{"formula": "Ru2FeAl", "sg": "Fm-3m", "case": "+0.8% biaxial strain in the (110) plane", "xc": "TM", "remark": "not the ground state", "calculated VBM–CBM gap [eV]": 0.00}
{"formula": "CrO8SSe", "sg": "Cm", "xc": "PBEsol+DMFT", "calculated VBM–CBM gap [eV]": 0.00}
{"formula": "GeSi5", "sg": "C222", "case": "+1.5% biaxial strain in the (001) plane", "xc": "GW (G0W0 from HSE06)", "calculated VBM–CBM gap [eV]": 0.96}
{"formula": "Se3SnTe5Ti3", "sg": "P3m1", "xc": "TM", "calculated VBM–CBM gap [eV]": 0.00}
{"formula": "B2CrV", "sg": "Amm2", "case": "+1.5% biaxial strain in the (001) plane", "xc": "r2SCAN", "calculated VBM–CBM gap [eV]": 0.00}
{"formula": "Ag2C2O6Pb", "sg": "P-3", "case": "on the lattice of CaAg2C2O6", "xc": "DSH", "calculated VBM–CBM gap [eV]": 5.28}
{"formula": "CuPt-ordered AsGa2P", "sg": "R3m", "case": "at 2 GPa", "xc": "GW (G0W0 from PBE)", "calculated VBM–CBM gap [eV]": 1.86, "experimental value": "AsGa2P (alloy, F-43m) at ambient pressure: band gap = 2.0 eV (300 K)"}
{"formula": "CdCr2O6V", "sg": "R3", "case": "R3 order with 75% unlike pairs", "xc": "PBEsol+DMFT", "calculated VBM–CBM gap [eV]": 0.79}
{"formula": "CoTiO3", "sg": "Pnma", "case": "on the lattice of MnTiO3", "xc": "PBEsol+DMFT", "calculated VBM–CBM gap [eV]": 2.73, "experimental value": "unstrained CoTiO3 (R-3): band gap = 2.25 eV"}
{"formula": "Sb3Ga3N5As", "sg": "P3m1", "case": "at 2 GPa", "xc": "rev-vdW-DF2", "calculated VBM–CBM gap [eV]": 0.00}
{"formula": "Co2NiPdRu4", "sg": "Amm2", "xc": "AM05", "calculated VBM–CBM gap [eV]": 0.00}
{"formula": "O4TiZr", "sg": "P-421m", "case": "+2% uniaxial strain along [001]", "xc": "evGW0@r2SCAN", "calculated VBM–CBM gap [eV]": 4.29, "experimental value": "unstrained O4TiZr (alloy, Pbcn): band gap = 3.65 eV (diffuse reflectance at room temperature)"}
{"formula": "half-Heusler HfPbPt", "xc": "r2SCAN", "calculated VBM–CBM gap [eV]": 0.88}
{"formula": "AlNiTi6", "sg": "Pm-3", "case": "-1% biaxial strain in the (001) plane", "xc": "HSE06", "calculated VBM–CBM gap [eV]": 0.00}
{"formula": "ScHfPt4Si2", "sg": "Amm2", "xc": "HSE06", "calculated VBM–CBM gap [eV]": 0.00}
{"formula": "Cs3O2PS2", "sg": "Imm2", "xc": "DSH", "calculated VBM–CBM gap [eV]": 5.62}